Calculated properties

According to LDA, HfPt$_{3}$S$_{8}$ in P$\bar{3}$m1 (biaxially strained by -1.5% in the (0001) plane) has a calculated E$_{g}$ of 0.27 eV. According to M08-HX, SrGeF$_{6}$ in Fm$\bar{3}$m has a calculated E$_{g}$ of 12.13 eV. At the GW (G₀W₀@HSE06) level, BSi$_{2}$As in I$\bar{4}$2d (biaxially strained by +0.75% in the (001) plane) shows a calculated E$_{g}$ of 0.76 eV. At the DD-r²SCANH level, KLiTlTaSe$_{4}$ in I222 shows a calculated E$_{g}$ of 3.35 eV. At the GGA-PBEsol level, GeO$_{2}$ in Pna2$_{1}$ (ε = +1% along [100], all other strain components zero) shows a calculated E$_{g}$ of 3.57 eV. In the lab, unstrained GeO2 (amorphous) shows an optical gap of 5.6 eV (absorption edge, fused glass). According to rSCAN, B$_{6}$C in R$\bar{3}$m has a calculated E$_{g}$ of 0.00 eV. According to GW (G₀W₀@r²SCAN), InGaS$_{2}$Se in Cmc2$_{1}$ (-2.25% [010] uniaxial strain) has a calculated E$_{g}$ of 2.48 eV. According to HSE, tetragonal YC$_{2}$ (ε = +2% along [110], all other strain components zero) has a calculated E$_{g}$ of 0.00 eV. Experiment gives unstrained YC2 (I4/mmm) a band gap of 0 eV (a metal, no gap). According to r²SCAN, WTiSn$_{2}$S$_{8}$ in C2/m has a calculated E$_{g}$ of 0.00 eV. According to GGA-PBEsol, Ti$_{2}$RhPtPb$_{2}$ in P$\bar{6}$m2 has a calculated E$_{g}$ of 0.00 eV. According to GGA-PBEsol, Pr$_{2}$Zr$_{2}$O$_{5}$S$_{2}$ in I4/mmm has a calculated E$_{g}$ of 0.00 eV. At the HSE level, wurtzite BeSe shows a calculated E$_{g}$ of 4.17 eV. Experiment gives BeSe (F-43m) a band gap of 4.0 eV. At the DD-r²SCANH level, BaTiN2 (barium titanium nitride) in I-42d (at 20 gigapascals) shows a calculated E$_{g}$ of 3.01 eV. At the PBEsol+DMFT level, NbCoGe in P6$_{3}$mc shows a calculated E$_{g}$ of 0.00 eV. According to HSE, TaTiGe2Si2 in C2 (on the lattice of ZrTiGe2Si2) has a calculated E$_{g}$ of 0.00 eV. At the RS-DDH level, BaSrO$_{4}$ in Cmmm shows a calculated E$_{g}$ of 5.48 eV. According to LDA, Ge4SSe7 in P3m1 (on the lattice of Sn4SSe7) has a calculated E$_{g}$ of 0.00 eV. At the HSE level, YCoSi$_{2}$ in Cmcm shows a calculated E$_{g}$ of 0.00 eV. According to GGA-PBEsol, InGa$_{4}$P$_{4}$Sb in R3m (sheared by +6.75% between the [11$\bar{2}$0] and [1$\bar{1}$00] axes) has a calculated E$_{g}$ of 0.00 eV. According to HISS, LaPtAsO6 in P312 (on the lattice of LaPtSbO6) has a calculated E$_{g}$ of 4.90 eV. At the SOGGA level, In3AlP3As in R3m shows a calculated E$_{g}$ of 0.61 eV. At the HSE level, Ti$_{4}$IrPt$_{3}$Ge$_{4}$ in P$\bar{4}$3m shows a calculated E$_{g}$ of 0.00 eV. At the r²SCAN0 level, MgHg$_{2}$ZnTe$_{4}$ in Pmm2 shows a calculated E$_{g}$ of 2.04 eV. According to HSE, MgMn$_{3}$OTe$_{3}$ in C2 (remark: doubtful: the gap is so narrow that the bands may be crossed or inverted) has a calculated E$_{g}$ of 0.13 eV.